DFT results

bcc Li, +0.8% equibiaxial strain in (001)
functional: PBEsol
density of electronic states g(E) within roughly 0.2 eV on either side of the Fermi level: 0.479 states/eV per atom
average Fermi velocity: 8.360 10⁵ m/s
free-carrier plasma energy averaged over all directions: 6.728 eV
ab-plane unscreened plasma frequency: 6.716 eV
intraband plasma frequency ωp (E ∥ c): 6.751 eV
directionally averaged resistivity–mean free path product: 9.384 10⁻¹⁶ Ω m²
measured: unstrained Li (Im-3m): plasma energy 6.4 eV (Drude fit to optical data), plasma energy 6.4 eV (by fitting optical data)

Co-Cu-Al compound CoCu2Al (space group P4/mmm)
functional: SCAN
remark: doubtful
density of electronic states g(E) within roughly 0.2 eV on either side of the Fermi level: 0.467 states/eV per atom

lanthanum arsenide (LaAs) (space group Fm-3m), with the lattice vectors of LaP
functional: r²SCAN
remark: doubtful
density of electronic states g(E) within roughly 0.2 eV on either side of the Fermi level: 0.050 states/eV per atom

face-centered cubic Pt, at 20 gigapascals
functional: PBEsol
density of electronic states g(E) within roughly 0.2 eV on either side of the Fermi level: 1.609 states/eV per atom
average Fermi velocity: 4.771 10⁵ m/s
free-carrier plasma energy averaged over all directions: 9.493 eV
directionally averaged resistivity–mean free path product: 3.288 10⁻¹⁶ Ω m²
measured: Pt (fcc, Fm-3m) at ambient pressure: plasma energy 5.15 eV (optical)

tin germanide (SnGe) (space group F-43m), under biaxial strain of +3% in the (001) plane, other dimensions fixed
functional: revPBE
density of electronic states g(E) within roughly 0.2 eV on either side of the Fermi level: 0.051 states/eV per atom

hcp Cd (space group P63/mmc)
functional: WC
density of electronic states g(E) within roughly 0.2 eV on either side of the Fermi level: 0.216 states/eV per atom
average Fermi velocity: 13.52 10⁵ m/s
free-carrier plasma energy averaged over all directions: 7.953 eV
ab-plane unscreened plasma frequency: 7.443 eV
intraband plasma frequency ωp (E ∥ c): 8.885 eV
directionally averaged resistivity–mean free path product: 12.24 10⁻¹⁶ Ω m²

Pt-Al compound Pt2Al3 (space group P-3m1), under uniaxial strain of -0.5% in the [0001] direction
functional: LDA
density of electronic states g(E) within roughly 0.2 eV on either side of the Fermi level: 0.174 states/eV per atom

Na-In compound NaIn (space group Fd-3m), under biaxial strain of +2.4% in the (001) plane, other dimensions fixed
functional: PBEsol
density of electronic states g(E) within roughly 0.2 eV on either side of the Fermi level: 0.255 states/eV per atom
average Fermi velocity: 7.348 10⁵ m/s
free-carrier plasma energy averaged over all directions: 3.700 eV
ab-plane unscreened plasma frequency: 3.757 eV
intraband plasma frequency ωp (E ∥ c): 3.583 eV
directionally averaged resistivity–mean free path product: 28.52 10⁻¹⁶ Ω m²

Pt-Hg compound PtHg2 (space group P4/mmm)
functional: LDA
density of electronic states g(E) within roughly 0.2 eV on either side of the Fermi level: 0.300 states/eV per atom
average Fermi velocity: 10.33 10⁵ m/s

NbTiCN (space group P3m1)
functional: PBEsol
density of electronic states g(E) within roughly 0.2 eV on either side of the Fermi level: 0.737 states/eV per atom
average Fermi velocity: 2.504 10⁵ m/s
modulus of rigidity (Hill average): 117.7 GPa
Young's modulus E in the Hill approximation: 309.3 GPa
elastic stiffness c11: 499.4 GPa
elastic stiffness c12: 174.3 GPa
measured: NbTiCN (alloy, Fm-3m): Young's modulus 460 GPa (sound velocity)

Ag-Al compound AgAl (space group P-3m1)
functional: PBE
density of electronic states g(E) within roughly 0.2 eV on either side of the Fermi level: 0.301 states/eV per atom

Ca-Pb compound CaPb3 (space group Pm-3m)
functional: PBE+D3(BJ)
remark: doubtful
density of electronic states g(E) within roughly 0.2 eV on either side of the Fermi level: 0.375 states/eV per atom
average Fermi velocity: 5.521 10⁵ m/s

RhRu (space group P3m1), on the lattice of RhCu
functional: r²SCAN
density of electronic states g(E) within roughly 0.2 eV on either side of the Fermi level: 0.930 states/eV per atom
average Fermi velocity: 5.230 10⁵ m/s
free-carrier plasma energy averaged over all directions: 8.239 eV
ab-plane unscreened plasma frequency: 8.902 eV
intraband plasma frequency ωp (E ∥ c): 6.723 eV
directionally averaged resistivity–mean free path product: 4.791 10⁻¹⁶ Ω m²

theta-TaN (space group P-6m2), under uniaxial strain of +0.75% in the [1-100] direction
functional: LDA (VWN)
density of electronic states g(E) within roughly 0.2 eV on either side of the Fermi level: 0.038 states/eV per atom

B1 YSb, with the lattice vectors of LaSb
functional: LDA (VWN)
density of electronic states g(E) within roughly 0.2 eV on either side of the Fermi level: 0.140 states/eV per atom

L12 Pt3Sn
functional: PBEsol
density of electronic states g(E) within roughly 0.2 eV on either side of the Fermi level: 0.296 states/eV per atom
average Fermi velocity: 3.161 10⁵ m/s
modulus of rigidity (Hill average): 69.58 GPa
Young's modulus E in the Hill approximation: 189.8 GPa
elastic stiffness c11: 308.0 GPa
elastic stiffness c12: 193.9 GPa

Ni-Cu-Al compound NiCu2Al (space group F-43m)
functional: r²SCAN
density of electronic states g(E) within roughly 0.2 eV on either side of the Fermi level: 0.376 states/eV per atom
average Fermi velocity: 8.601 10⁵ m/s

Li-Rh-Al compound LiRhAl2 (space group Fm-3m)
functional: PBEsol
density of electronic states g(E) within roughly 0.2 eV on either side of the Fermi level: 0.370 states/eV per atom
average Fermi velocity: 8.186 10⁵ m/s
modulus of rigidity (Hill average): 64.60 GPa
Young's modulus E in the Hill approximation: 166.1 GPa
elastic stiffness c11: 170.8 GPa
elastic stiffness c12: 108.0 GPa

4H-Ag (space group P63/mmc), under biaxial strain of -4.5% in the (0001) plane, other dimensions fixed
functional: SCC-DFTB (tight binding)
density of electronic states g(E) within roughly 0.2 eV on either side of the Fermi level: 0.316 states/eV per atom
average Fermi velocity: 12.12 10⁵ m/s
E(ε) − E(0): 63.28 meV per atom
mean biaxial stress (tension positive): -12.92 GPa

Ta3MoC2 (space group P3m1)
functional: PBE
density of electronic states g(E) within roughly 0.2 eV on either side of the Fermi level: 0.302 states/eV per atom

bcc Mo, +1.6% equibiaxial strain in (001)
functional: PBEsol
density of electronic states g(E) within roughly 0.2 eV on either side of the Fermi level: 0.632 states/eV per atom
average Fermi velocity: 7.784 10⁵ m/s
free-carrier plasma energy averaged over all directions: 8.575 eV
ab-plane unscreened plasma frequency: 8.519 eV
intraband plasma frequency ωp (E ∥ c): 8.684 eV
directionally averaged resistivity–mean free path product: 6.054 10⁻¹⁶ Ω m²
measured: Mo (Im-3m): product of resistivity and mean free path 6.2 10⁻¹⁶ Ω m² (film, 295 K, by Fuchs' model, Fuchs-Sondheimer fit of resistivity against thickness); unstrained Mo (Im-3m): plasma energy 5.78 eV (from infrared Drude fit, optical), plasma energy 7.2 eV (295 K, Drude fit)

TaMoCAs (space group P3m1)
functional: RPBE
density of electronic states g(E) within roughly 0.2 eV on either side of the Fermi level: 0.381 states/eV per atom
average Fermi velocity: 3.107 10⁵ m/s

tantalum niobium molybdenum carbide (TaNbMoC2) (space group R3m)
functional: r²SCAN
density of electronic states g(E) within roughly 0.2 eV on either side of the Fermi level: 0.495 states/eV per atom
free-carrier plasma energy averaged over all directions: 5.738 eV
ab-plane unscreened plasma frequency: 5.339 eV
intraband plasma frequency ωp (E ∥ c): 6.461 eV
directionally averaged resistivity–mean free path product: 8.790 10⁻¹⁶ Ω m²
(ρλ)_ab: 9.696 10⁻¹⁶ Ω m²

L12 ScPd3 (space group Pm-3m)
functional: PBEsol
density of electronic states g(E) within roughly 0.2 eV on either side of the Fermi level: 0.706 states/eV per atom
average Fermi velocity: 3.619 10⁵ m/s
modulus of rigidity (Hill average): 71.27 GPa
Young's modulus E in the Hill approximation: 187.4 GPa
elastic stiffness c11: 228.8 GPa
elastic stiffness c12: 138.7 GPa

magnesium iron fluoride (Mg2FeF6) (space group Fm-3m)
functional: PBEsol
density of electronic states g(E) within roughly 0.2 eV on either side of the Fermi level: 0.845 states/eV per atom
degree of spin polarisation around EF: -93.33 %
maximum site-projected spin moment: 3.519 μB

strontium tin phosphide (SrSn2P2) (space group P-3m1)
functional: PBEsol
density of electronic states g(E) within roughly 0.2 eV on either side of the Fermi level: 0.479 states/eV per atom

fluorite-type AuGa2
functional: r²SCAN
density of electronic states g(E) within roughly 0.2 eV on either side of the Fermi level: 0.292 states/eV per atom
average Fermi velocity: 11.58 10⁵ m/s
free-carrier plasma energy averaged over all directions: 7.727 eV
directionally averaged resistivity–mean free path product: 10.51 10⁻¹⁶ Ω m²

niobium molybdenum nitride (NbMoN2) (space group P63/mmc)
functional: PBE
density of electronic states g(E) within roughly 0.2 eV on either side of the Fermi level: 0.291 states/eV per atom

WSiC2 (space group P-4m2)
functional: PBE
density of electronic states g(E) within roughly 0.2 eV on either side of the Fermi level: 0.681 states/eV per atom
average Fermi velocity: 4.051 10⁵ m/s

WNbCSi (space group P3m1)
functional: PBEsol
density of electronic states g(E) within roughly 0.2 eV on either side of the Fermi level: 0.659 states/eV per atom
average Fermi velocity: 2.970 10⁵ m/s
modulus of rigidity (Hill average): 97.73 GPa
Young's modulus E in the Hill approximation: 259.8 GPa
elastic stiffness c11: 321.2 GPa
elastic stiffness c12: 223.8 GPa

niobium aluminum nitride (NbAlN2) (space group P3m1), with the lattice vectors of WAlN2
functional: TPSS
density of electronic states g(E) within roughly 0.2 eV on either side of the Fermi level: 0.515 states/eV per atom
average Fermi velocity: 2.421 10⁵ m/s

hafnium titanium tungsten carbide (HfTiWC2) (space group R3m), with the lattice vectors of HfVWC2
functional: r2SCAN+SOC
density of electronic states g(E) within roughly 0.2 eV on either side of the Fermi level: 0.224 states/eV per atom